Within PBEsol, MgGaNO (Pca2₁) is found to have a static dielectric constant κ of 8.4.
Within r2SCAN, Ba₂ScFeO₆ (barium scandium iron oxide) (Fm3̄m) (remark: not the ground state) is found to have a heat of formation of -2.74 eV/atom.
Within PET-MAD-S 1.6 (machine-learned potential), Au₃NbSe₄ (gold niobium selenide) (P4̄3m) is found to have a softest optical mode frequency at q = 0 (negative if unstable) of 18.77 cm^-1.
Within LAK, K₂Li₂MgZnTe₄ (Cm) (remark: doubtful: it includes the strain energy of another functional's geometry) is found to have an alloy formation enthalpy from the P3m1 parent compounds KLiZnTe₂ and KLiMgTe₂ of 1.536 meV atom⁻¹.
Within LDA, NaYS₂ (sodium yttrium sulfide) (R3̄m) is found to have a V/N of 21.3 Å³ per atom. In experiments on NaYS2 (R-3m), the volume is 22.49 Å³/atom (302 K, diffraction).
BaSrAl₂Ga₂O₈ (P3̄) (+1% biaxial strain in the (0001) plane) was studied in PBEsol, where its softest optical mode frequency at q = 0 (negative if unstable) equals 40.33 cm^-1, its mean electronic dielectric constant ε∞ equals 3.324, its direction-averaged n(0) equals 1.823 and its optical anisotropy Δn (ne − no) equals -0.057.
Nb2W5 (R-3m) (-0.5% biaxial strain in the (0001) plane) was studied in PET-MAD-S 1.6 (machine-learned potential), where its softest optical mode frequency at q = 0 (negative if unstable) equals 117.5 cm^-1.
Within rMS-RPBEl, Cd₃Hg₂STe₄ (Imm2) (remark: doubtful: the gap is so narrow that the bands may be crossed or inverted) is found to have a computed minimum direct band gap of 0.039 eV.
BeCd₂Te₃ (beryllium cadmium telluride) (P3m1) (-1.2% biaxial strain in the (0001) plane) was studied in HSE06, where its computed minimum direct band gap equals 1.849 eV.
Within PET-MAD-S 1.6 (machine-learned potential), pyrite-type tin(IV) oxide (Pa3̄) (+2.25% shear strain between [110] and [001]) is found to have a softest optical mode frequency at q = 0 (negative if unstable) of 102.2 cm^-1.
Within B3PW91, monoclinic gallia (+2% biaxial strain in the (001) plane, other dimensions held) is found to have a computed minimum direct band gap of 4.041 eV. When unstrained Ga2O3 (β, monoclinic, C2/m) is measured, the smallest direct gap is 4.76 eV.
In₂Ge₂ScGaSe₆ (C2) was studied in PBEsol, where its softest optical mode frequency at q = 0 (negative if unstable) equals -46.01 cm^-1.